{"formula": "Zr2MnZn", "sg": "P4/mmm", "case": "at 5 GPa", "xc": "PBEsol", "calculated bandgap [eV]": 0.00}
{"formula": "PbCdSn2TeSe3", "sg": "C2", "xc": "HSE06", "calculated bandgap [eV]": 0.50}
{"formula": "Pt2CuZn", "sg": "I4/mmm", "xc": "HSE06", "calculated bandgap [eV]": 0.00}
{"formula": "MgCdY6Al4", "sg": "P4/mmm", "xc": "HSE12", "calculated bandgap [eV]": 0.00}
{"formula": "Mg2SnSiN4", "sg": "I-4", "xc": "PBEsol", "calculated bandgap [eV]": 2.10}
{"formula": "Hg5S3Se2", "sg": "Cm", "case": "on the lattice of Cd5S3Se2", "xc": "r2SCAN", "calculated bandgap [eV]": 0.00}
{"formula": "VFe2Ni5", "sg": "I4/mmm", "xc": "SCAN+rVV10", "remark": "doubtful", "calculated bandgap [eV]": 0.00}
{"formula": "MgSc2Ir", "sg": "P4/mmm", "case": "+1% biaxial strain in the (110) plane", "xc": "HSE12s", "calculated bandgap [eV]": 0.00}
{"formula": "YMn3Al3GaO12", "sg": "R-3", "case": "spins 120° order", "xc": "r2SCAN", "calculated bandgap [eV]": 2.85}
{"formula": "Sr2ZrSnO6", "sg": "P21/c", "xc": "LDA", "calculated bandgap [eV]": 3.96}
{"formula": "CdHgZn2S4", "sg": "Pm", "xc": "LMBJ", "calculated bandgap [eV]": 2.30}
{"formula": "SrMgNi4Sn2", "sg": "R-3m", "xc": "OFR2", "calculated bandgap [eV]": 0.00}
{"formula": "LaRu2Zn2C", "sg": "P4/mmm", "xc": "HSE12", "calculated bandgap [eV]": 0.00}
{"formula": "wurtzite germanium carbide", "sg": "P63mc", "case": "-2.25% biaxial strain in the (0001) plane", "xc": "PBEsol", "calculated bandgap [eV]": 2.12}
{"formula": "La2V2Si3", "sg": "C2/m", "xc": "r2SCAN", "calculated bandgap [eV]": 0.00}
{"formula": "A15 V3Ge", "sg": "Pm-3n", "case": "+3% uniaxial strain along [110], other dimensions held", "xc": "HSE06", "calculated bandgap [eV]": 0.00, "experiment": "unstrained V3Ge (Pm-3n): band gap 0 eV (a metal, no gap)"}